First-principles data

Calculations on NiPd in #166 with DFT (r2SCAN) yield a total magnetic moment per atom of 0.58 μB/atom.
With PET-OMAD-S (machine-learned potential), we obtain for ordered W0.125Mo0.875N in #156 (remark: without LO-TO splitting) a highest-frequency Γ mode without LO–TO splitting of 646 cm-1.
Calculations on Lu3Pt2CoBi3 in Imm2 with DFT (PBE) yield an E_f of -0.72 eV atom⁻¹.
Calculations on ZrSiO4 in Cmmm with DFT (r2SCAN) yield a theoretical minimum direct band gap of 2.069 eV.
Calculations on Pt2Cu in #140 with DFT (PBEsol) yield an electronic density of states near the Fermi level (within about 0.2 eV) of 1.073 states/eV per atom.
With DFT (PBEsol), we obtain for GaAlN2 in P3m1 a softest optical mode frequency at q = 0 (negative if unstable) of 116.2 cm-1, an average ε∞ of 5.133, an isotropically averaged refractive index n(λ → ∞) of 2.266 and a signed birefringence (nε − nω) of 0.040. Measurements on Al0.5Ga0.5N (alloy, P63mc) find an electronic permittivity of 4.4 (film, in the basal plane, infrared ellipsometry).
Calculations on AgCuAs2S2 in #31 ((001) plane strained biaxially by -0.5%) with MACE-MPA-0 (machine-learned potential) yield a cell volume per atom of 22.0 Å3/atom.
With DFT (r2SCAN), we obtain for fluorite-type CoSi2 in Fm-3m a unit-cell parameter a of 5.313 Å, a ρ_calc of 5.097 g/cm3, a mean distance to the closest neighbouring atom of 2.301 Å, a minimum distance from Co to its nearest neighbors of 2.301 Å and a maximum first-shell bond length around cobalt of 2.301 Å. In the lab, it shows a = 5.365 Å (fluorite, 298 K) and a density of 4.9 g/cm³ (300 K).
Calculations on defect chalcopyrite CdAl2S4 in #82 with PBE0@PBE yield a theoretical energy band gap of 4.61 eV. Experiment gives it a band gap of 3.94 eV (single crystal, 85 K, transmittance and reflectance).
Calculations on a free-standing 2D crystal of SnBi2Te4 with PET-MAD-S 1.6 (machine-learned potential) yield a softest optical mode frequency at q = 0 (negative if unstable) of 25.67 cm-1.
With PET-MAD-S 1.6 (machine-learned potential), we obtain for GeSiAs2O in Cc (-3.6% biaxial strain in the (100) plane) a cell volume per atom of 19.4 Å3/atom.
With PBE+D3, we obtain for GaBAsSb in R3m a me* of 0.31 m₀.
With PET-MAD-S 1.6 (machine-learned potential), we obtain for Cs3BiSbBr9 in P3m1 (+3.38% shear strain between [11-20] and [1-100]) a strain energy per atom of 0.737 meV atom⁻¹ and a shear stress τ of 0.177 GPa.
Calculations on Ga3AlN4 in P3m1 (+1% uniaxial strain along [0001]) with DFT (PBE) yield a cell volume per atom of 11.6 Å3/atom.
Calculations on Ge4S2SeTe in #8 (uniaxial [001] strain of +3%) with PET-OMAD-S (machine-learned potential) yield a cell volume per atom of 21.7 Å3/atom.
With EAM (force field), we obtain for TiNiCuAl in #99 (remark: doubtful: it relaxed to a cell whose proportions differ from the given one's by over 8%) a cell volume per atom of 14.4 Å3/atom.
With DFT (PBEsol), we obtain for calcite-type CoCO3 (remark: not the ground state) a unit-cell parameter a of 4.607 Å, a cell length c of 14.61 Å, a ρ_calc of 4.412 g/cm3 and a mean distance to the closest neighbouring atom of 1.448 Å. When it is measured, a = 4.658, c = 14.958 Å (calcite type (cobalticalcite), 299 K, X-ray diffraction) and the density is 4.1 g/cm³ (spherocobaltite).
Calculations on Sn in #74 with DFT (r2SCAN) yield an electronic density of states near the Fermi level (within about 0.4 eV) of 0.444 states/eV per atom.
Calculations on InGaAl2N4 in #6 (+1.5% strain along the [100] axis, no transverse cell relaxation) with DFT (PBEsol) (remark: without LO-TO splitting) yield a highest-frequency Γ mode without LO–TO splitting of 703 cm-1.
Calculations on LaEuO3 in P3m1 with MACE-MPA-0 (machine-learned potential) yield an E_f of -3.22 eV atom⁻¹.
Calculations on Al4P3As in Pm (-0.75% biaxial strain in the (100) plane) with DFT-LDA yield a theoretical energy band gap of 1.27 eV.
With DFT-LDA, we obtain for a free-standing 2D crystal of GeBiSbTe4 (+1% in-plane biaxial strain) (remark: doubtful: the k-points may have missed a band edge, or a crossing of bands) an ionization potential of 5.55 eV.
With DFT (PBEsol), we obtain for KCuTiN2 in P-4m2 (+0.5% biaxial strain in the (001) plane) (remark: without LO-TO splitting) a highest-frequency Γ mode without LO–TO splitting of 536 cm-1.
With DFT (r2SCAN), we obtain for δ-MoN in #186 (uniaxial [0001] strain of -4.5%) a cell volume per atom of 9.9 Å3/atom. In the lab, unstrained MoN (P63mc) shows a volume of 10.01 Å³/atom (diffraction).